Compound  Symmetry  Case  Functional  Result  measured
PtSn<sub>4</sub>  Ccce, No. 68  biaxial ε<sub>∥</sub> = +0.75%, (001) plane  LDA  lattice parameter along the a axis 6.425 angstrom; b lattice parameter 11.37 angstrom; c 6.332 angstrom; crystal density 9.617 g/cm3; mean NN distance 2.775 angstrom; shortest Pt–neighbor distance in the first coordination shell 2.775 angstrom  PtSn4 (orthorhombic PtSn4 type, Ccce): a = 6.421, b = 11.359, c = 6.377 Å (single crystal, 300 K, Ccca setting, single-crystal X-ray diffraction, on the paper's own axes)
Ti<sub>2</sub>WMoTe<sub>8</sub>  P-6m2, No. 187  uniaxial strain ε = +0.8% along [1-100]  rev-vdW-DF2  lattice parameter along the a axis 3.657 angstrom; c 27.54 angstrom; crystal density 7.306 g/cm3; mean NN distance 2.763 angstrom; shortest Ti–neighbor distance in the first coordination shell 2.769 angstrom; longest Ti–neighbour distance in the first coordination sphere 2.770 angstrom  -
CoPt<sub>2</sub>Ni<sub>3</sub>Si<sub>6</sub>  P4mm, No. 99  -  PBEsol  lattice parameter along the a axis 3.228 angstrom; c 14.28 angstrom; crystal density 8.858 g/cm3; mean NN distance 2.327 angstrom  -
Ni<sub>3</sub>GeSi<sub>2</sub>  P2<sub>1</sub>/m, No. 11  biaxial ε<sub>∥</sub> = -1%, (001) plane  PBEsol  lattice parameter along the a axis 5.648 angstrom; b lattice parameter 3.116 angstrom; c 8.004 angstrom; crystal density 7.194 g/cm3; mean NN distance 2.327 angstrom; shortest Ge–neighbor distance in the first coordination shell 2.333 angstrom  -
TaNbC  P2/m, No. 10  -  PBEsol  lattice parameter along the a axis 4.932 angstrom; b lattice parameter 3.102 angstrom; c 5.372 angstrom; crystal density 11.55 g/cm3; mean NN distance 2.178 angstrom; angle β between the conventional lattice vectors a and c 90.05 degrees  -
Cd2SeTe  P3m1  -  LDA  lattice parameter along the a axis 4.398 angstrom; c 7.206 angstrom; crystal density 5.936 g/cm3; mean NN distance 2.654 angstrom; shortest Te–neighbor distance in the first coordination shell 2.745 angstrom; longest Te–neighbour distance in the first coordination sphere 2.784 angstrom  -
CsRbNaScF<sub>6</sub>  F-43m, No. 216  -  PBEsol  lattice parameter along the a axis 8.691 angstrom; crystal density 4.051 g/cm3; mean NN distance 2.264 angstrom  -
Ca<sub>4</sub>CI<sub>4</sub>  I4/mmm, No. 139  -  r2SCAN  lattice parameter along the a axis 5.422 angstrom; c 18.26 angstrom; crystal density 4.205 g/cm3; mean NN distance 2.945 angstrom  -
GaB5As6  Pmm2  -  r2SCAN  lattice parameter along the a axis 3.472 angstrom; b lattice parameter 10.51 angstrom; c 4.943 angstrom; crystal density 5.280 g/cm3; mean NN distance 2.105 angstrom; shortest As–neighbor distance in the first coordination shell 2.058 angstrom  -
wurtzite SiC  -  -  PBE  lattice parameter along the a axis 3.092 angstrom; c 5.074 angstrom; crystal density 3.170 g/cm3; mean NN distance 1.893 angstrom  a = 3.08, c = 5.05 Å (2H (wurtzite)), density 3.2 g/cm³ (2H wurtzite, single crystal, X-ray density, X-ray diffraction)
CdZnIn<sub>4</sub>O<sub>8</sub>  F-43m, No. 216  -  PBEsol  lattice parameter along the a axis 9.050 angstrom; crystal density 6.856 g/cm3; mean NN distance 2.122 angstrom  -
Ga4NAs3  Cmmm  -  PBE  lattice parameter along the a axis 7.342 angstrom; b lattice parameter 10.45 angstrom; c 3.629 angstrom; crystal density 6.177 g/cm3; mean NN distance 2.402 angstrom; shortest Ga–neighbor distance in the first coordination shell 2.112 angstrom  -
Hf2N2O  Cmc21  -  PBEsol  lattice parameter along the a axis 10.86 angstrom  -
LaScO<sub>3</sub>  P3m1, No. 156  -  r2SCAN  lattice parameter along the a axis 3.697 angstrom; c 5.866 angstrom; crystal density 5.545 g/cm3; mean NN distance 2.195 angstrom  LaScO3 (perovskite, Pnma): density 5.786 g/cm³ (from unit-cell volume)
Lu4IrCuZn2  R-3m  -  r2SCAN  lattice parameter along the a axis 4.807 angstrom; c 23.55 angstrom; crystal density 11.48 g/cm3; mean NN distance 2.919 angstrom  -
HfZr3O8  Amm2  +1.5% biaxial strain in the (010) plane  PBEsol  lattice parameter along the a axis 3.632 angstrom; b lattice parameter 7.073 angstrom; c 10.48 angstrom; crystal density 7.153 g/cm3; mean NN distance 2.064 angstrom; shortest Zr–neighbor distance in the first coordination shell 2.057 angstrom  -
Mg<sub>4</sub>ZnCdO<sub>6</sub>  Pm, No. 6  biaxial ε<sub>∥</sub> = +1%, (001) plane  r2SCAN  lattice parameter along the a axis 5.341 angstrom; b lattice parameter 3.072 angstrom; c 7.446 angstrom; crystal density 5.042 g/cm3; mean NN distance 2.123 angstrom; shortest Mg–neighbor distance in the first coordination shell 2.079 angstrom  -
sphalerite-type CdSe  -  -  PBE  lattice parameter along the a axis 6.198 angstrom; crystal density 5.339 g/cm3; mean NN distance 2.684 angstrom  a = 6.052 Å (cubic), density 5.66 g/cm³ (zinc blende)
Ag2InAlSe4  C2  -  PBEsol  lattice parameter along the a axis 8.467 angstrom; b lattice parameter 11.45 angstrom; c 5.987 angstrom; crystal density 5.448 g/cm3; mean NN distance 2.483 angstrom  -
AlB3N4  Imm2  at 4.5 GPa  r²SCAN+D3(BJ)  lattice parameter along the a axis 2.616 angstrom; b lattice parameter 12.24 angstrom; c 4.672 angstrom; crystal density 2.561 g/cm3; mean NN distance 1.488 angstrom; shortest N–neighbor distance in the first coordination shell 1.356 angstrom  -
Co<sub>4</sub>MgGe  P-6m2, No. 187  at 15 GPa  PBE  lattice parameter along the a axis 4.022 angstrom; c 4.777 angstrom; crystal density 8.255 g/cm3; mean NN distance 2.338 angstrom; shortest Ge–neighbor distance in the first coordination shell 2.322 angstrom; longest Ge–neighbour distance in the first coordination sphere 2.607 angstrom  -
Y<sub>2</sub>Sc<sub>2</sub>AlInN<sub>6</sub>  P2/m, No. 10  -  r2SCAN  lattice parameter along the a axis 5.677 angstrom; b lattice parameter 3.296 angstrom; c 7.911 angstrom; crystal density 5.537 g/cm3; mean NN distance 2.265 angstrom; angle β between the conventional lattice vectors a and c 90.28 degrees  -
AlB2P2As  Imm2  -3% uniaxial strain along [010]  PBEsol  lattice parameter along the a axis 3.418 angstrom; b lattice parameter 3.334 angstrom; c 15.37 angstrom; crystal density 3.516 g/cm3; mean NN distance 2.066 angstrom; shortest P–neighbor distance in the first coordination shell 2.002 angstrom  -
ScAl<sub>4</sub>BN<sub>6</sub>  P3m1, No. 156  at 1.5 GPa  PBEsol  lattice parameter along the a axis 3.085 angstrom; c 14.95 angstrom; crystal density 3.338 g/cm3; mean NN distance 1.820 angstrom; shortest B–neighbor distance in the first coordination shell 1.475 angstrom; longest B–neighbour distance in the first coordination sphere 1.475 angstrom  -